Calculated properties

With LDA, we obtain for a (010) slab of Cd₃SeTe₂ [#44] (6.7 Å thick layer) (remark: doubtful: it includes the strain energy of another functional's geometry) a surface energy of 0.36 J/m^2.
Calculations on a nanosheet of bulk Janus 3R-MoSSe (1-layer-thick film) with optB86b-vdW (remark: doubtful) yield an ionization potential of 5.43 eV.
With PBEsol, we obtain for a (11-20) slab of Cd₅SeTe₄ [#160] (9.2 Å thick layer) an electron affinity of 4.14 eV.
Calculations on Zn8S4Se3Te [Pm] with PET-OMAD-S (machine-learned potential) yield a Voigt–Reuss–Hill shear modulus of 29.40 GPa, a Young's modulus E in the Hill approximation of 76.78 GPa and a highest phonon frequency at q = 0 for the cell used in the calculation of 325.4 cm-1.
With PBEsol, we obtain for a (11-20) slab of K₂PtC₂ [#164] (12.7 Å thick layer) an electron affinity of 2.27 eV.
Calculations on GaAlS₃ [#148] with revPBE+D3(BJ) yield an E_form of -0.98 eV/atom.
Calculations on Ni₂CuSn [#40] with r2SCAN yield a mean density of states in a window of roughly ±0.2 eV centred on EF of 0.553 states/eV per atom.
Calculations on Ge9Si [Cm] with PBEsol yield a lattice parameter a of 6.926 angstrom, a b-axis lattice constant of 20.00 angstrom and a length of lattice vector c of 4.009 angstrom.
Calculations on the (11-20) surface of hexagonal La2O3 [P-3m1] (5.9 Å film) with HSE06@PBE yield a theoretical bandgap energy of 3.74 eV. As measured, bulk La2O3 (P-3m1) has a band gap of 5.4 eV.
Calculations on Zn₅S₂Se₂Te [#119] with PET-OMat-S (machine-learned potential) yield a volume of 23.3 Å³/atom.
Calculations on a nanosheet of Ge₂Sb₄SeTe₇ [#8] (1-layer-thick film) with LDA yield a theoretical smallest valence-to-conduction band gap at the same k-point of 0.515 eV.
Calculations on SnBiSbTe₄ [#12] with rev-vdW-DF2 yield a mean Sn–neighbor distance (6 nearest neighbors) of 3.165 angstrom.
With PBE, we obtain for a thin film exposing the (110) face of zirconium monosulfide (~8 Å thick) a mean density of states in a window of roughly ±0.2 eV centred on EF of 0.558 states/eV per atom.
With PBEsol, we obtain for zinc-blende cadmium(II) selenide [#216] a highest phonon frequency at q = 0 for the cell used in the calculation of 182.7 cm-1.
Calculations on the (11-20) surface of SnGe3 [R3m] (8.5 Å film, hydrogen-capped) with PBE yield an ionization potential of 4.51 eV.
With PBEsol, we obtain for calcite-type chromium orthoborate a lattice parameter a of 4.568 angstrom and a length of lattice vector c of 14.17 angstrom. When it is measured, a = 4.573, c = 14.23 Å (diffraction).
Calculations on neutral antisite germanium on the silicon sublattice (Ge_{Si}) (next to 5 Si and 5 W) in W₃Ge₂Si₄ [#42] (supercell size: 27 atoms) with PBE yield an average outward breathing displacement of the defect's nearest neighbours of 0.024 angstrom and a maximum host-atom displacement of 0.033 angstrom.
Calculations on tin substituting for aluminum (Sn_{Al}) in AlInGa₂O₆ [#146] (site fraction 1/4) with SevenNet-0 (machine-learned potential) yield a substitutional energy of 4.10 eV.
With optB86b-vdW, we obtain for Ge substituting for P (site 2 of 4) in B2Al3P4As [R3m] (1 in 16) (remark: doubtful: the moment doesn't fit the electron count, so bands are partly filled on this k-mesh) a theoretical largest gap near EF of 0.325 eV and a theoretical HOMO-LUMO energy gap ΔEHL of 0.000 eV.
Calculations on a (010) slab of In₂GaSb₃ [#44] (20.3 Å thick layer) with PBEsol yield a surface energy of 0.48 J/m^2.
Calculations on a neutral Al interstitial in InGaAlP3 [P3m1] (24-atom cell) with LDA yield a theoretical largest gap near EF of 0.671 eV and a theoretical HOMO-LUMO energy gap ΔEHL of 0.000 eV.
With r2SCAN, we obtain for a (001) slab of Cd₂P₃I [#15] (11.1 Å thick layer) (remark: doubtful: the gap is so narrow that the bands may be crossed or inverted) a theoretical bandgap energy of 0.13 eV. In the lab, bulk Cd2P3I (C2/c) shows a band gap of 1.74 eV (powder).
With LAK, we obtain for W₂SSe₃ [#156] a theoretical largest gap near EF of 1.017 eV and a theoretical HOMO-LUMO energy gap ΔEHL of 1.017 eV.
With MACE-MPA-0 (machine-learned potential), we obtain for Sc3AlIn2N6 [C2/m] an E_form of -1.01 eV/atom.